Calculated properties

At the HSE06@PBE level, a nanosheet of Janus SnSSe (2 layers) shows a theoretical electronic band gap of 1.46 eV. Measurements on SnSSe (alloy, P-3m1) find a band gap of 1.59 eV (nanostructure, diffuse reflectance).

At the GFN1-xTB (tight binding) level, a tantalum-on-tungsten substitution (Ta_W) in hexagonal niobium tungsten sulfide NbWS4 [P-6m2] (1 in 4) shows a DOS within ~0.4 eV of EF of 0.635 states/eV per atom.

According to GGA-PBE, a (100) thin film of hafnia (about 10 Å thick, with Se for the outermost O) has a theoretical minimum vertical band gap of 0.954 eV.

According to GGA-PBEsol, chalcopyrite copper indium diselenide [I-42d] has a lattice parameter along the a axis of 5.758 Å, a lattice parameter c of 11.59 Å, a density of 5.811 g cm⁻³, a mean nearest-neighbour (NN) spacing of 2.448 Å and a shortest interatomic distance of 2.393 Å. When CuInSe2 (I-42d) is measured, a = 5.78, c = 11.6 Å (chalcopyrite) and the density is 5.77 g/cm³ (chalcopyrite).

According to PET-OMAD-S (machine-learned potential), h-ScN [P63/mmc] has an atomic volume of 13.1 Å3/atom. As measured, ScN (Fm-3m) has a volume of 10.94 Å³/atom (diffraction).

According to GGA-PBEsol, a silicon-on-gallium substitution (Si_Ga) in a sheet of gallium(II) selenide (1 in 18) (remark: doubtful) has a workfunction of 3.83 eV.

According to WC, the (001) surface of CoCu2 [I4/mmm] (22.5 Å film) has a magnetic moment of 0.54 μB per atom.

At the PBE+D3(BJ) level, a neutral selenium vacancy defect (Vac_Se) (site 4 of 4) in orthorhombic ordered W0.25Mo0.75Se2 [Pmm2] (24-atom cell, from the pure elements) shows an E_form of 3.21 eV.